DFT results

zirconium dioxide (ZrO₂) [Pbcn] | PBEsol0 | computed smallest direct gap: 6.592 eV [observed: ZrO2 (monoclinic, P21/c): smallest direct gap 5.3 eV (electron energy loss spectroscopy)]
TaNbO₅ [Pmm2] | rSCAN | hole mass (harmonic mean over directions): 1.996 m_e
bcc iron [Im3̄m] | LDA | density of states within about 0.2 eV of the Fermi level: 0.989 states/eV per atom | mean Fermi velocity: 4.132 10⁵ m/s | spin polarisation near the Fermi level: 40.77 % | largest spin moment on one atom: 2.083 μB [observed: ordered moment 2.18 μB (for Fe, net of 3d and 4s parts, neutron diffraction)]
alpha-Si3N4 [P31c] | PBEsol | lattice constant a: 7.771 Å | lattice constant c: 5.633 Å | density: 3.163 g/cm³ | mean distance to the nearest neighbour: 1.732 Å | shortest distance from Si to its first shell of neighbours: 1.726 Å | longest distance from Si to its first shell of neighbours: 1.753 Å [observed: a = 7.74, c = 5.61 Å (nierite (α), electron diffraction), density 3.16 g/cm³ (α, observed density, may contain some oxygen)]
ordered K₀.₅Na₀.₅H [P4/mmm], sheared by +4.5% between the [110] and [001] axes | BLYP+D3(BJ) | lowest optical phonon at the zone centre (negative if imaginary): 61.11 cm⁻¹
Hf₃Ge₂ [P4/mbm] | r2SCAN | volume: 19 Å³ per atom
ScGa₂AlO₆ [P4/mmm] | rSCAN | computed band gap: 0.0 eV
CuGaSeTe [I2₁2₁2₁], +3% isotropic strain within the (001) plane | LDA | lattice constant a: 5.888 Å | lattice constant b: 5.899 Å | lattice constant c: 10.98 Å | density: 5.921 g/cm³ | mean distance to the nearest neighbour: 2.450 Å | shortest distance from Se to its first shell of neighbours: 2.407 Å